cubic Ni2SiO4 (Fd-3m, no. 227) / vdW-DF2 (remark: in its own antiferromagnetic order) / total magnetic moment per atom: 0.00 μ_B/atom
beta-FeNaO2 / DFT (LDA) (remark: in its own antiferromagnetic order) / total magnetic moment per atom: 0.00 μ_B/atom [observed: FeNaO2 (R-3m): saturation moment per atom 1.25 μB (in a saturating field, pulsed-field magnetization to 25 T)]
orthorhombic PbFeO4B (Pnma, no. 62) / BLYP (remark: in its own antiferromagnetic order) / total magnetic moment per atom: 0.00 μ_B/atom
monoclinic WCeO4Cl (Pc, no. 7) / PBE+D3 / total magnetic moment per atom: 0.14 μ_B/atom
Cr3B4 (Immm) / revPBE+D3 / total magnetic moment per atom: 0.00 μ_B/atom
Cs-I / MS2 / total magnetic moment per atom: 0.00 μ_B/atom
half-Heusler NiMnSb / r²SCANh / total magnetic moment per atom: 1.36 μ_B/atom [observed: saturation moment per atom 1.34 μB (polycrystal, 5 K, SQUID magnetometry)]
rhombohedral CrSc3O6 (R-3, no. 148) / BEEF-vdW / total magnetic moment per atom: 0.30 μ_B/atom
Ni3TeO6 (R3) / HSEsol (remark: in its own antiferromagnetic order) / total magnetic moment per atom: 0.00 μ_B/atom
monoclinic GdCd4O10B3 (Cm, no. 8) / B3LYP (remark: in its own antiferromagnetic order) / total magnetic moment per atom: 0.00 μ_B/atom
tetragonal Mn2B / vdW-DF-cx (remark: in its own antiferromagnetic order) / total magnetic moment per atom: 0.00 μ_B/atom
lawrencite (FeCl2) / DFT-PBE (remark: in its own antiferromagnetic order) / total magnetic moment per atom: 0.00 μ_B/atom [observed: saturation moment per atom 1.467 μB (single crystal, in a saturating field, 4.2 K, saturation magnetisation above the metamagnetic transition)]
calcite-type FeBO3 (R-3c) / AM05 (remark: in its own antiferromagnetic order) / total magnetic moment per atom: 0.00 μ_B/atom
xenotime YbPO4 / BLYP / total magnetic moment per atom: 0.17 μ_B/atom
cubic Cr23C6 (Fm-3m, no. 225) / LAK / total magnetic moment per atom: 0.24 μ_B/atom
RuO2 (P42/mnm) / DFT-PBEsol / total magnetic moment per atom: 0.00 μ_B/atom
cubic FeNaCs2Cl6 / B3LYP (remark: in its own antiferromagnetic order) / total magnetic moment per atom: 0.00 μ_B/atom
monoclinic WNiO4 (P2/c, no. 13) / DFT-PBEsol (remark: in its own antiferromagnetic order) / total magnetic moment per atom: 0.00 μ_B/atom
calcite-type MnCO3 / r²SCAN0 (remark: in its own antiferromagnetic order) / total magnetic moment per atom: 0.00 μ_B/atom
Heusler MnRh2Ge (Fm-3m, no. 225) / MS2 / total magnetic moment per atom: 1.25 μ_B/atom [observed: saturation moment per atom 1.155 μB (saturation magnetisation)]
D03 Fe3Si / revTPSS / total magnetic moment per atom: 1.23 μ_B/atom [observed: saturation moment per atom 1.15 μB (D0_3, polycrystal, 300 K, MPMS magnetometry)]
C15 Zn2Zr (Fd-3m, no. 227) / optB86b-vdW / total magnetic moment per atom: 0.28 μ_B/atom [observed: saturation moment per atom 0.04 μB (0 K, sample A)]
alpha-Co (P6_3/mmc, no. 194) / HSE06+D3 / total magnetic moment per atom: 2.08 μ_B/atom [observed: saturation moment per atom 1.71 μB (hexagonal, low temperature)]
perovskite CuKF3 (I4/mcm, no. 140) / r²SCAN-L (remark: in its own antiferromagnetic order) / total magnetic moment per atom: 0.00 μ_B/atom